| Formula | Space group | System | Method | Remark | Calculated energy band gap [eV] | expt. |
|---|---|---|---|---|---|---|
| PbZnSSe | P3m1 | -1.5% [1-100] uniaxial strain | PBE0@PBE | doubtful: the step to a band edge, which was taken from another method's bands, may not hold here | 1.19 | - |
| TiGe2O6 | C222 | at a pressure of 7.5 GPa | HSE06 | - | 6.10 | - |
| Ga2AlN3 | Cc | - | HSE06@PBE | - | 3.59 | Ga2AlN3 (alloy, P63mc): band gap 4.09 eV (film, photoluminescence peak) |
| Co3Pd2Ni2 | R3m | - | PW91 | - | 0.00 | - |
| Sc2C | P-3m1 | - | LDA | - | 0.00 | - |
| TlAlH4 | I4/mcm | +4.5% biaxial strain in the (001) plane, other dimensions held | PW91 | - | 0.29 | - |
| ordered Hg0.5Zn0.5S | P63mc | - | LDA | - | 0.18 | - |
| SiC7 | P-43m | (001) biaxial strain, ε = +2% | GW (G0W0 from PBE) | - | 3.27 | - |